Computed values

According to PBE+U, LiPbCr2F9 in C2/c, monoclinic has a maximum local spin moment of 2.910 Bohr magnetons.
At the GW (G₀W₀@PBE) level, CaPbZr2O6 in P4/mmm, tetragonal shows a calculated energy band gap of 3.37 eV.
According to HSE06@PBE, a 2D sheet of Ga2SeS (+1% biaxial strain in its plane) has an EA of 3.79 eV.
According to r²SCAN, BaPbHfZrO6 in Pmmm, orthorhombic (-1% uniaxial strain along [010]) has a volume of 14.4 Å3/atom.
According to PET-MAD-S 1.6 (machine-learned potential), Nb4P2O in P-6m2 (at 2 GPa) has a volume of 15.6 Å3/atom.
At the GGA-PBEsol level, SnGe in Pmna, orthorhombic (+0.5% biaxial strain in the (001) plane) shows a near-Fermi-level density of states (DOS, window half-width ≈ 0.2 eV) of 0.108 states/eV per atom, an elastic strain energy of 0.317 meV/atom and an average in-plane stress (tensile positive) of 0.399 GPa.
At the BLYP level, Ba2PbHf3O9 in P4/mmm, tetragonal (at 5 GPa) shows an electron effective mass of 0.92 m_e.
At the SevenNet-l3i5+D3(BJ) (machine-learned potential) level, Rb2CaH2Cl2 in P4/mmm, tetragonal shows a formation enthalpy of -1.35 eV per atom.
At the GGA-PBEsol level, a 2D sheet of Sb2SeTe2 shows a direction-averaged hole mass m_h (harmonic mean) of 0.226 m_e.
At the GGA-PBE level, CdZn3Se4 in Pmm2, orthorhombic (+1.2% biaxial strain in the (100) plane) shows a direction-averaged hole mass m_h (harmonic mean) of 0.198 m_e, an elastic strain energy of 1.953 meV/atom and an average in-plane stress (tensile positive) of 1.197 GPa.
At the GGA-PBE level, B2 MnZn (-3.6% biaxial strain in the (001) plane) shows a volume of 13.9 Å3/atom. When unstrained MnZn (Pm-3m) is measured, the volume is 14.47 Å³/atom (diffraction).
At the GGA-PBE level, Bi3V3N8 in Pm shows a calculated lowest direct bandgap of 0.786 eV.
At the GGA-PBE level, Ga3AlN4 in Cm (-1% biaxial strain in the (001) plane) shows a calculated lowest direct bandgap of 2.280 eV. As measured, Ga3AlN4 (alloy, P63mc) has a band gap of 3.95 eV (film, 106 nm, 300 K, spectroscopic ellipsometry).
At the LAK level, Pd8In2Se in P4/mmm, tetragonal (+6.75% shear strain between [100] and [001]) shows a calculated energy band gap of 0.00 eV.
At the GGA-PBE level, FeAsP in P41212 shows a length of lattice vector a of 5.424 Å and a c-axis lattice parameter of 13.17 Å.
According to r²SCAN, In8TeSSe6 in Cm (+0.8% biaxial strain in the (100) plane) has an electron effective mass of 0.12 m_e.
At the GGA-PBEsol level, PtAuGe2 in Pnnm, orthorhombic (on the lattice of PtCuGe2) shows a near-Fermi-level density of states (DOS, window half-width ≈ 0.2 eV) of 0.385 states/eV per atom.
At the DFT-LDA level, Pt4In5Ga3 in P-43m, cubic (remark: doubtful) shows a near-Fermi-level density of states (DOS, window half-width ≈ 0.4 eV) of 0.373 states/eV per atom.
According to DFT-LDA, B3 AlP (+0.75% uniaxial strain along [001]) has a lowest zone-center optical phonon frequency (negative if imaginary) of 437.7 cm-1, a relative permittivity ε_r (electronic contribution, averaged over directions) of 8.327, a mean long-wavelength refractive index of 2.886 and a linear birefringence (e-ray index minus o-ray index) of 0.009. Measurements on unstrained AlP (F-43m) find an electronic permittivity of 7.5 (300 K). Measurements on unstrained AlP (zinc-blende, F-43m) find a refractive index of 2.99 (at 500 nm).
According to GGA-PBEsol, TaNbN2 in P-6m2, hexagonal (-1.5% biaxial strain in the (0001) plane) has an out-of-plane strain normal to (0001) of 0.851 %.
At the GGA-PBE level, CoNi2TeO6 in R3, rhombohedral (+4.5% shear strain between [11-20] and [0001]) shows an average nearest-neighbor distance of 1.997 Å, a shortest Ni–neighbor distance in the first coordination shell of 2.010 Å and a largest Ni–ligand distance in the first coordination shell of 2.174 Å.
At the GGA-PBEsol level, a sheet of HfSTe (+0.5% biaxial strain in its plane) shows a work function φ of 4.73 eV.
According to GGA-PBE, Sr2Hg2CTe in P-6, hexagonal has a volume of 27.3 Å3/atom.
At the revPBE level, Ce2SbO2 in I4/mmm, tetragonal (on the lattice of Ce2BiO2) shows a magnetic moment of 0.21 μ_B/atom.
According to GGA-PBEsol, rock-salt NaH (-0.5% biaxial strain in the (001) plane) has a calculated energy band gap of 3.61 eV.
According to GGA-PBE, TiVP2 in Imm2 (+2.4% biaxial strain in the (010) plane, other dimensions held) has an average nearest-neighbor distance of 2.468 Å, a shortest P–neighbor distance in the first coordination shell of 2.426 Å and a largest P–ligand distance in the first coordination shell of 2.535 Å.
At the GGA-PBEsol level, Cs2ClBr in P4/mmm, tetragonal (+1.5% biaxial strain in the (001) plane) shows a direction-averaged hole mass m_h (harmonic mean) of 1.028 m_e, an elastic strain energy of 1.847 meV/atom and an average in-plane stress (tensile positive) of 0.548 GPa.
At the GGA-PBEsol level, Pt3Ni3GeSi2 in Pm, monoclinic shows a mass per unit volume of 12.64 g cm⁻³, an average nearest-neighbor distance of 2.342 Å, a length of lattice vector a of 6.186 Å, a unit-cell parameter b of 3.474 Å, a c-axis lattice parameter of 6.231 Å and a β (conventional cell) of 119.1 degrees.
At the PBE+D3(BJ) level, HfAsI in P3m1, trigonal (-1% biaxial strain in the (0001) plane) shows a calculated lowest direct bandgap of 1.633 eV.
At the GGA-PBE level, BaNCTeCl in P21/m shows a shortest C–neighbor distance in the first coordination shell of 1.184 Å and a largest C–ligand distance in the first coordination shell of 1.184 Å.
According to PW91, a 2D sheet of NbTe2 (on the lattice of VTe2) has a work function φ of 4.65 eV.
At the MACE-MPA-0 (machine-learned potential) level, Sr7CaSn8O24 in Pm-3m, cubic shows a volume of 13.8 Å3/atom.